Simulation summary

crystal  space group  case  method  remark  result  measured
MgNaF3  Pnma, no. 62  +0.75% biaxial strain in the (001) plane  r²SCAN  without LO-TO splitting  highest zone-center phonon frequency 495 cm⁻¹  -
Sr2Pd2In  C2/c  -  r²SCAN  -  shortest distance from In to its first shell of neighbours 2.759 Å; longest distance from In to its first shell of neighbours 2.779 Å  -
AlV2  P4_2/mnm, no. 136  -2.4% biaxial strain in the (001) plane  GGA-PBE  -  density of states within about 0.4 eV of the Fermi level 0.963 states/eV per atom; energy relative to the unstrained cell 15.66 meV/atom; mean in-plane stress, positive in tension -7.660 GPa  -
CuNi2Co  P2/m, no. 10  -1.2% biaxial strain in the (010) plane  GGA-PBEsol  -  longest distance from Ni to its first shell of neighbours 2.464 Å  -
LaAg3Si2  P6/mmm  -  PET-MAD-S 1.6 (machine-learned potential)  -  volume 19.7 Å³ per atom  -
C3Si  P-4m2, no. 115  -  PET-OMAD-S (machine-learned potential)  -  formation energy 0.39 eV per atom  -
PdMn3Rb2O6  R3m, no. 160  -  PBE+U  -  volume 18.7 Å³ per atom  -
Sn5C4Ge  R3m, no. 160  -  DFT-LDA  -  volume 17.9 Å³ per atom  -
FeOCl-type TiNBr  -  -4.5% uniaxial strain along [001], other dimensions held  PBE+D3(BJ)  -  mean distance to the nearest neighbour 2.192 Å; shortest distance from N to its first shell of neighbours 1.997 Å; longest distance from N to its first shell of neighbours 2.005 Å  -
low cristobalite (SiO2)  -  -  GGA-PBEsol  -  calculated band gap 5.59 eV  SiO2 (quartz, P3121): band gap 9.0 eV (approximate)
Sn7Ge2Si7  P3m1, no. 156  at 3 GPa  r²SCAN  -  lattice constant a 4.126 Å; lattice constant c 27.48 Å; density 4.806 g/cm³; mean distance to the nearest neighbour 2.496 Å; shortest distance from Si to its first shell of neighbours 2.319 Å; longest distance from Si to its first shell of neighbours 2.590 Å  -
Al4InN5  R-3m, no. 166  -0.75% biaxial strain in the (0001) plane  mBJ  -  hole mass (harmonic mean over directions) 0.716 m_e  -
willemite-II Si3N4  I-43d, no. 220  +1.5% biaxial strain in the (111) plane  GFN1-xTB (tight binding)  -  volume 10.6 Å³ per atom  unstrained Si3N4 (P63/m): volume 10.40 Å³/atom (295 K, diffraction)
AlCuMo3Nb3  R3, no. 146  +1.2% shear strain between [11-20] and [0001]  GGA-PBEsol  -  mean distance to the nearest neighbour 2.553 Å; shortest distance from Mo to its first shell of neighbours 2.474 Å; longest distance from Mo to its first shell of neighbours 3.124 Å  -
Ni2GeSi  Pmc2_1, no. 26  +0.5% biaxial strain in the (010) plane  GGA-PBEsol  -  volume 12.5 Å³ per atom  -
InN  P-6m2, no. 187  -  GFN1-xTB (tight binding)  -  energy relative to the wurtzite structure 391.1 meV/atom  -
Sc3InN4  C2/m  -1% biaxial strain in the (001) plane  GGA-PBEsol  -  lattice constant a 20.74 Å; lattice constant b 3.168 Å; lattice constant c 5.569 Å; density 5.575 g/cm³; mean distance to the nearest neighbour 2.219 Å; shortest distance from Sc to its first shell of neighbours 2.186 Å  -
SnInAg5Sb  Pmm2, no. 25  -  DFT-LDA  -  density of states within about 0.2 eV of the Fermi level 0.305 states/eV per atom  -
TiSi4C5  I-4m2, no. 119  -  PET-OMat-S (machine-learned potential)  -  formation energy -0.17 eV per atom  -
rock-salt ScN  -  -  DFT-LDA  -  volume 10.8 Å³ per atom  volume 11.39 Å³/atom (diffraction)
Pt4S3Se5  P3m1, no. 156  P3m1 order with 12% unlike pairs  PET-OMat-S (machine-learned potential)  doubtful: it includes the strain energy of another functional's geometry  energy relative to the P3m1 order with 25% unlike pairs 0.503 meV/atom  -
La2ScIn9  P-3m1  -  PET-OMAD-S (machine-learned potential)  -  formation energy -0.43 eV per atom  -
Cd4Ca4As3PCl4  P-6m2  -0.5% biaxial strain in the (0001) plane  GGA-PBE  -  strain normal to the (0001) plane 0.125 %  -
Rh5Re3  Pmm2, no. 25  -  GGA-PBEsol  -  calculated band gap 0.00 eV  -
ZnCdTe2  R3m, no. 160  +3.6% shear strain between [1-100] and [0001]  GGA-PBEsol  -  mean distance to the nearest neighbour 2.677 Å; shortest distance from Te to its first shell of neighbours 2.630 Å; longest distance from Te to its first shell of neighbours 2.801 Å  -
In3P2Sb  P3m1, no. 156  -  GGA-PBEsol  -  elastic constant C44 22.80 GPa; Poisson's ratio (Hill average) 0.300; Vickers hardness (empirical estimate) 3.866 GPa; longitudinal speed of sound in a polycrystal 4.165 km/s; transverse speed of sound in a polycrystal 2.227 km/s; elastic Debye temperature 243.0 K  -
InCo6GaN2  P4/mmm, no. 123  -  PET-OMat-S (machine-learned potential)  without LO-TO splitting  highest zone-center phonon frequency 651 cm⁻¹  -
dhcp Al  -  +3% biaxial strain in the (0001) plane  GGA-PBE  -  volume 17.0 Å³ per atom  unstrained Al (Fm-3m): volume 16.60 Å³/atom (diffraction)
Hg3SSeTe  P3m1, no. 156  -  SevenNet-0 (machine-learned potential)  -  elastic constant C44 7.09 GPa; Poisson's ratio (Hill average) 0.399; longitudinal speed of sound in a polycrystal 2.596 km/s; transverse speed of sound in a polycrystal 1.064 km/s; elastic Debye temperature 113.5 K  -
Sn6V6Sc  P6/mmm, no. 191  -  GGA-PBE  -  volume 18.4 Å³ per atom  -
NiAs2  Pa-3, no. 205  on the lattice of PtAs2  PET-OMat-S (machine-learned potential)  -  lowest optical phonon at the zone centre (negative if imaginary) 86.85 cm⁻¹  -
TiSiO4  P2/c, no. 13  at 4 GPa  GGA-PBEsol  -  lattice constant a 5.137 Å; lattice constant b 5.154 Å; lattice constant c 5.078 Å; density 3.982 g/cm³; mean distance to the nearest neighbour 1.801 Å; shortest distance from O to its first shell of neighbours 1.773 Å  -